DFT results

Formula, Space group, System, observed, Method, Remark, Result
orthorhombic silver gallium sulfide, Pna21, -, "AgGaS2 (Pna21): band gap = 2.7 eV (nanostructure, 295 K, optical absorption)", HSE06, -, computed minimum vertical gap between the valence and conduction bands 2.38 eV; computed band gap including spin-orbit coupling 2.37 eV
rhombohedral RhSn7O16, R-3, -, -, r2SCANh, -, mass density 7.65 g cm⁻³; formation energy ΔE_cp relative to the most competing phases 131 meV/atom
CePt2B, P6222, -, -, r2SCAN, the magnetic order is undecided, magnetic moment 0.2 μ_B/atom
LaZnGeO, P4/nmm, -, -, r2SCAN, -, cell volume per atom 19 Å^3/atom
trigonal Rb3V5O14, P31m, -, -, r2SCAN, -, computed band gap 2.4 eV
Ca3NCl3, P21/m, (001) surface, -, r2SCAN, -, surface energy 0.1 J/m²
rhombohedral Tm3S2(01-15), R-3m, -, -, r2SCAN, -, adsorption energy of intact NH3 (r²SCAN) -1.01 eV
monoclinic Ca2Pd6Sb(201), C2/m, -, -, r2SCAN, -, electron work function 4.2 eV
hexagonal YAgSn, P-62m, -, -, r2SCAN, -, magnetic moment 0.0 μ_B/atom
monoclinic Ca2HoTaO6, P21/c, -, -, "derived from HSE06, and from the study of self-trapping (r2SCAN, with the carrier's self-interaction removed), with any spin-orbit correction", 4f levels left out, computed separation of the self-trapped hole level from the CBM (any SOC correction included in the gap) 3.57 eV
rhombohedral Li4Mg, R-3m, -, -, r2SCAN, -, cell volume per atom 21 Å^3/atom
ScCoSi, Pnma, -, -, r2SCAN, -, mass density 5.04 g cm⁻³; formation energy ΔE_cp relative to the most competing phases -58 meV/atom; cohesive energy E_c 5.25 eV/atom; total DOS at the Fermi energy 0.32 per eV per atom